formula & space group & system & lab value & functional & remark & result \\
\hline
MgHg$_{2}$Zn$_{3}$Te$_{6}$ & P3m1, #156 & Cd substitutional on Hg (Cd$_{\mathrm{Hg}}$) (site 2 of 2), 1 in 8 & - & DFT (r2SCAN) & - & calculated largest energy gap near the Fermi level 0.818 eV; calculated energy separation between the highest filled and lowest empty states 0.818 eV \\
K$_{3}$Ir$_{2}$O$_{6}$ & R-3, #148 & Na substitutional on K (Na$_{\mathrm{K}}$), 1 in 12 & - & DFT (r2SCAN) & - & calculated largest energy gap near the Fermi level 0.257 eV; calculated energy separation between the highest filled and lowest empty states 0.040 eV \\
SnSi$_{3}$ & Pmmn, #59 & - & - & DFT (PBEsol) & - & calculated largest energy gap near the Fermi level 0.215 eV; calculated energy separation between the highest filled and lowest empty states 0.215 eV \\
MnV$_{2}$ZrO$_{6}$ & R3, #146 & neutral H interstitial (H$_{\mathrm{i}}$), 40-atom cell & - & DFT (r2SCAN) & - & calculated largest energy gap near the Fermi level 0.566 eV; calculated energy separation between the highest filled and lowest empty states 0.139 eV \\
Sr$_{4}$Bi$_{2}$O & P2$_{1}$/m, #11 & H substitutional on O (H$_{\mathrm{O}}$), 1 in 4 & - & DFT (r2SCAN) & - & calculated largest energy gap near the Fermi level 0.316 eV; calculated energy separation between the highest filled and lowest empty states 0.000 eV \\
4H-Ge & P6$_{3}$/mmc, #194 & - & - & r2SCAN0 & - & calculated largest energy gap near the Fermi level 1.502 eV; calculated energy separation between the highest filled and lowest empty states 1.502 eV \\
InGa$_{3}$P$_{3}$Sb & Pmm2, #25 & Sn substitutional on Sb (Sn$_{\mathrm{Sb}}$), 1 in 4 & - & r2SCAN+D3(BJ)+SOC & - & calculated largest energy gap near the Fermi level 0.396 eV; calculated energy separation between the highest filled and lowest empty states 0.000 eV \\
Sc5In3N8 & Pmmm & neutral N vacancy (site 3 of 4), 32-atom cell & - & DFT (r2SCAN) & - & calculated largest energy gap near the Fermi level 0.763 eV; calculated energy separation between the highest filled and lowest empty states 0.000 eV \\
MgBeCd$_{2}$Te$_{4}$ & P1, #1 & - & - & WC & - & calculated largest energy gap near the Fermi level 1.244 eV; calculated energy separation between the highest filled and lowest empty states 1.244 eV \\
wolframite-type GaTaO$_{4}$ & - & Co substitutional on Ga (Co$_{\mathrm{Ga}}$), 1 in 4 & undoped GaTaO4 (P2/c): band gap = 4.61 eV (powder, diffuse reflectance) & hybrid DFT (HSE06) & - & calculated largest energy gap near the Fermi level 3.946 eV; calculated energy separation between the highest filled and lowest empty states 3.946 eV \\
H$_{4}$Pb$_{2}$CuO$_{4}$Cl$_{2}$ & P4mm, #99 & Se substitutional on Cl (Se$_{\mathrm{Cl}}$) (1-fold site), 1 in 4 & - & hybrid DFT (HSE06) & - & calculated largest energy gap near the Fermi level 1.014 eV; calculated energy separation between the highest filled and lowest empty states 0.873 eV; total spin magnetic moment of the cell 3 μB; largest local spin magnetic moment μ$_{spin}$ 0.808 μB \\
SrV3O7 & Pmmn & - & - & HISS & - & calculated largest energy gap near the Fermi level 4.893 eV; calculated energy separation between the highest filled and lowest empty states 4.893 eV; largest local spin magnetic moment μ$_{spin}$ 0.796 μB \\
FeRh$_{2}$Se$_{4}$ & P-1, #2 & - & - & hybrid DFT (HSE06) & - & calculated largest energy gap near the Fermi level 0.780 eV; calculated energy separation between the highest filled and lowest empty states 0.780 eV; largest local spin magnetic moment μ$_{spin}$ 3.542 μB \\
NaHClBr & Cm, #8 & Te substitutional on Br (Te$_{\mathrm{Br}}$), 1 in 9 & - & RS-DDH & doubtful & calculated largest energy gap near the Fermi level 3.574 eV \\
Cd$_{7}$S$_{6}$Se & R3m, #160 & - & - & HSE12s & - & calculated largest energy gap near the Fermi level 1.794 eV; calculated energy separation between the highest filled and lowest empty states 1.794 eV \\
Gd5Se2O10Br3 & C2/m & - & - & DFT (r2SCAN) & - & calculated largest energy gap near the Fermi level 3.861 eV; calculated energy separation between the highest filled and lowest empty states 3.861 eV \\
Mg$_{2}$GaPN$_{4}$ & Pmn2$_{1}$, #31 & Cu substitutional on Mg (Cu$_{\mathrm{Mg}}$), 25% Cu & - & hybrid DFT (HSE06) & - & calculated largest energy gap near the Fermi level 1.767 eV; calculated energy separation between the highest filled and lowest empty states 1.434 eV; total spin magnetic moment of the cell 1 μB; largest local spin magnetic moment μ$_{spin}$ 0.646 μB \\
SrHfO$_{3}$ & R-3c, #167 & - & SrHfO3 (cubic perovskite, Pm-3m): band gap = 6.1 eV & r2SCANh & - & calculated largest energy gap near the Fermi level 5.540 eV; calculated energy separation between the highest filled and lowest empty states 5.540 eV \\
In$_{5}$Ga$_{2}$As$_{7}$ & R3m, #160 & - & - & PBE0 & - & calculated largest energy gap near the Fermi level 0.934 eV; calculated energy separation between the highest filled and lowest empty states 0.934 eV \\
Bi$_{2}$Sb$_{2}$Se$_{3}$Te$_{3}$ & - & neutral antisite Bi on the Te sublattice (Bi$_{\mathrm{Te}}$) (3-fold site) in a sheet, 20-atom cell & - & HISS & doubtful: the cells may differ in a second way, such as a distortion that only some of them made, so their differences needn't come from the stated change & calculated largest energy gap near the Fermi level 0.501 eV; calculated energy separation between the highest filled and lowest empty states 0.352 eV \\
Cd3HgTe4 & Amm2 & Se substituting for Te (next to 4 Cd), 1 in 16 & Cd0.75Hg0.25Te (alloy, F-43m): optical gap = 1.03 eV (film, electrodeposited, annealed at 300 C, optical absorption) & hybrid DFT (HSE06) & - & calculated largest energy gap near the Fermi level 0.990 eV; calculated energy separation between the highest filled and lowest empty states 0.990 eV \\
SrYCuS$_{3}$ & Cmcm, #63 & neutral Cu-site vacancy (V$_{\mathrm{Cu}}$), 36-atom cell & - & hybrid DFT (HSE06) & - & calculated largest energy gap near the Fermi level 2.285 eV; calculated energy separation between the highest filled and lowest empty states 0.000 eV \\
InGa$_{5}$PAs$_{5}$ & Pm, #6 & Zn substitutional on Ga (Zn$_{\mathrm{Ga}}$) (site 4 of 5), 1 in 10 & - & hybrid DFT (HSE06) & - & calculated largest energy gap near the Fermi level 1.145 eV; calculated energy separation between the highest filled and lowest empty states 0.000 eV \\
Tl5Cl3Br2 & C2/m & O substituting for Cl (6-fold site), 11.1% O & - & HSE12 & doubtful: this method may have relaxed the cell to another structure than the given one & calculated largest energy gap near the Fermi level 1.809 eV; calculated energy separation between the highest filled and lowest empty states 1.809 eV; largest local spin magnetic moment μ$_{spin}$ 0.624 μB \\